1. CoIn2 [Fddd], (100) surface, 7.7 Å film: DFT (PBEsol) WF 4.12 eV
2. CaPtPdIn [F-43m], (1 1 0)-oriented surface, film 9.4 angstroms in thickness: r2SCAN meta-GGA (remark: doubtful) WF 3.12 eV
3. ReFeP [Pnma], (010) surface, 5.6 Å film: TM WF 4.95 eV
4. Sc5PdGa4 [P4/mmm], (1 1 0)-oriented surface, film 9.4 angstroms in thickness: HSE06 hybrid DFT WF 3.81 eV
5. NbW2 [P-3m1], (10-10) surface, 11.7 Å film: DFT (PBEsol) WF 4.28 eV
6. Y3Co [Pnma], (0 0 1)-oriented surface, film 12.3 angstroms in thickness: BEEF-vdW WF 3.46 eV
7. PuOs2Si2 [I4/mmm], (1 0 0)-oriented surface, film 8.2 angstroms in thickness: DFT-LDA WF 4.66 eV
8. CoNi2InSb [P-6m2], (11-20)-oriented surface, film 8.2 angstroms in thickness: optB88-vdW WF 4.45 eV
9. HfAs [Cmcm], (001) surface, 4.4 Å film: optB86b-vdW WF 4.30 eV
10. Ta5RhPt4 [P4/mmm], (1 0 1)-oriented surface, film 11.1 angstroms in thickness: BLYP WF 4.27 eV
11. Rb4Hg2O [C2/m], (1 1 0)-oriented surface, film 4.1 angstroms in thickness: HISS WF 2.18 eV
12. NbW [Fd-3m], (1 1 1)-oriented surface, film 18.5 angstroms in thickness: PBEsol+SOC WF 3.71 eV
13. VW4Si3 [I4/mcm], (1 0 1)-oriented surface, film 10.7 angstroms in thickness: MS-PBEl WF 4.39 eV
14. Ta3W2Mo2 [P-1], (010) surface, 11.9 Å film: HSE06 hybrid DFT (remark: doubtful: a label or description may not fit the structure that was computed) WF 4.41 eV
15. Sc6Se2S3 [C2/m], (0 1 0)-oriented surface, film 5.5 angstroms in thickness: DFT-LDA WF 3.73 eV
16. ZrAuGa, film, in (11-20) orientation,, thickness of about 9 Å, with substitution of the outermost Au by Cu: HSE06 hybrid DFT WF 4.17 eV
17. Ir3Si2 [P-3m1], (11-20)-oriented surface, film 6.0 angstroms in thickness: r2SCAN meta-GGA WF 5.09 eV
18. La3GaO [P4/mmm], (1 1 0)-oriented surface, film 5.3 angstroms in thickness: rMS-RPBEl WF 2.52 eV
19. MoNiB2 [P2_1/m], (1 1 0)-oriented surface, film 11.6 angstroms in thickness: HSE06 hybrid DFT WF 4.88 eV
20. ZrSeTe, neutral point defect Te_Se in a sheet, 48-atom simulation cell: DFT (PBEsol) WF 4.96 eV
21. 1T-TiTe2 [P-3m1], sheet, 1 layer: DFT (PBEsol) WF 4.92 eV; vs experiment: TiTe2 (1T-CdI2 type, P-3m1): work function = 5.5 eV ((001) face, very-low-energy electron diffraction)
22. TaNi3, film, in (0001) orientation,, around 13 Å in thickness: vdW-DF-cx WF 4.68 eV
23. Hf2CBi [P6_3/mmc], (11-20)-oriented surface, film 8.5 angstroms in thickness: r2SCAN meta-GGA WF 4.11 eV
24. SrRh2SiGe [P4/nmm], (1 1 0)-oriented surface, film 6.3 angstroms in thickness: optB86b-vdW WF 3.81 eV
25. VHfTaC3 [I4mm], (1 1 0)-oriented surface, film 8.8 angstroms in thickness: HSE06 hybrid DFT WF 3.50 eV
26. Ti6C5O [C2/m], (0 1 0)-oriented surface, film 4.5 angstroms in thickness: DFT (PBEsol) WF 4.05 eV
27. Ti4CoGe3 [I4/mcm], (101) surface, 4.4 Å film: r2SCAN+rVV10 WF 4.28 eV
28. bct tin [I4/mmm], (0 0 1)-oriented surface, film 11.8 angstroms in thickness: WC WF 4.12 eV; vs experiment: Sn (I41/amd): work function = 4.38 eV (average of many determinations)
29. La2Cu2O5 [Pbam], (1 0 0)-oriented surface, film 8.1 angstroms in thickness: HSE06 hybrid DFT WF 3.56 eV
30. Ca2MgIn6, film, in (10-10) orientation,, thickness ≈ 11 Å, indices referred to the ordered cell: DFT-LDA WF 3.73 eV
31. Au2Ag7 [P-62m], (10-10)-oriented surface, film 6.9 angstroms in thickness: HSE06 hybrid DFT (remark: doubtful) WF 4.63 eV
32. BaMgAg2In [I-4m2], (100) surface, 4.5 Å film: HSE06 hybrid DFT WF 2.81 eV